We ran r²SCAN+rVV10 on AgGaTeSe (I212121) and found that its binding energy of a hydrogen-like donor is 9.4 meV, its orbital radius of a hydrogen-like donor is 67.1 Å and its static permittivity that screens a point charge is 11.4.

When the (116) surface of D022 TaPt3 (I4/mmm) is calculated with r2SCAN, the work function is 4.80 eV.

We ran r²SCAN+rVV10 on the (0001) surface of Na2ZrSe2 (P-3m1) and found that its surface energy is 0.35 J/m2.

When Mg3MnO4 (Cmmm) is calculated with r²SCAN+U, the bulk modulus is 165 GPa.

We ran HSE06 on M'-type GdTaO4 and found that its computed least direct gap is 6.10 eV.

When chalcopyrite In0.5Ga0.5As is calculated with HSE06, the net moment is 0.00 μB/atom.

We ran r2SCAN on MoO3 (P63cm) and found that its energy of formation is -2.06 eV/atom. In the lab, MoO3 (orthorhombic MoO3 type, Pnma) shows a formation enthalpy of -180.3 kcal/mol (298 K).

When LaCoAl (C2/m) is calculated with r2SCAN, the bulk modulus is 60 GPa.

We ran HSE06 on BaLu2Se4 (Pnma) and found that its computed band gap is 2.14 eV.

We ran HSE06 on Sr7Mg2Sb2Te6 (P-3m1) and found that its computed band gap is 1.90 eV.

When monoclinic Cu2GeS3 (Cc) is calculated with HSEsol, the volume is 17.9 Å³/atom.

When Cu2HgSiSe3S (Cm) is calculated with derived from HSE06, and from the study of doping limits (r²SCAN, against HSE06's band edges), the span between the two doping limits is 0.71 eV.

We ran an optimally tuned hybrid with spin-orbit coupling on Hg2Cd3SeS4 (I-4m2) and found that its computed band gap is 1.36 eV.

When ordered Li4GeTe0.5Se3.5 (P2_1/m) is calculated with HSE06, the computed least direct gap is 2.37 eV and the computed band gap with spin-orbit coupling is 2.18 eV.

When CsLaTh2O6 (001) (C2/m) is calculated with HSE06, as a correction to r²SCAN, the ionisation energy by HSE06 at the most stable face is 2.56 eV and the electron affinity by HSE06 is -1.68 eV.

We ran r2SCAN on RbMgBO3 (P2_13) (gap: HSE06, wavelength: 589, thickness: 500) and found that its computed Kane energy of the transition across the least direct gap is 0.00 eV.

We ran r²SCAN, against HSE06's band edges on a carbon atom occupying a nitrogen lattice site in LiAl2VN4 (I-42m) and found that its defect's donor level, below the conduction-band bottom is 2.77 eV, its defect's acceptor level, above the valence-band top is 1.95 eV, its defect's deepest level, from the nearer band edge is 1.64 eV and its defect's classical barrier to capture is 0.92 eV.

When Ni2PtGa (P4/mmm) is calculated with r2SCAN, the shear modulus is 92 GPa and the Young's modulus is 240 GPa.

When BaCaGeO4 (Pnma) is calculated with PBEsol ΔSCF, scaled to measurement, the estimated energy of Ce³⁺'s lowest 4f-5d absorption is 3.20 eV.

When SrY2PO2N3 (Fmm2) is calculated with r2SCAN, the bulk modulus is 157 GPa.

When Fe4Ni5Al10 (311) (P4/m) is calculated with r2SCAN, the surface energy is 1.94 J/m2.

When Ti3O3N2 (Cmcm) is calculated with HSE06, the volume is 11.4 Å³/atom.

When K3Cu3As2S6 (10-11) (R32) is calculated with r2SCAN, the ionization energy is 4.94 eV.

We ran r2SCAN on Ir15O2 (P-3) and found that its density is 19.46 g/cm³, its energy above competing phases is 292 meV/atom, its cohesive energy is 6.50 eV/atom and its states at Fermi level is 0.72 per eV per atom.

We ran r²SCAN+U on Ni38TeO40 (Cm) and found that its net moment is 0.00 μB/atom.

When Cu2NiAlS4 (I-4) is calculated with HSE06, the computed least direct gap is 0.40 eV.

When Ge2SiO6 (110) (Ibam) is calculated with r2SCAN, the ionization energy is 8.25 eV.

We ran r²SCAN+rVV10 on Cs2GeCl4 (Pnma) and found that its energy of formation is -1.80 eV/atom.

When NiAs-type IrSn (11-20) is calculated with r2SCAN, the work function is 4.71 eV.

We ran r²SCAN+rVV10 on β-CuI (P6_3mc) and found that its shear modulus is 16 GPa and its Young's modulus is 42 GPa.

When Nb2O5 (P2_1/c) is calculated with r2SCAN, the density is 5.06 g/cm³, the energy above competing phases is 36 meV/atom and the cohesive energy is 6.70 eV/atom. Measurements on Nb2O5 (phase not stated) find a density of 4.47 g/cm³ and a cohesive energy of 6.85 eV per atom (atomization enthalpy at 298 K, from measured heats, thermochemical cycle).

When Y3RhSn2 (Pnma) is calculated with r2SCAN, the bulk modulus is 72 GPa.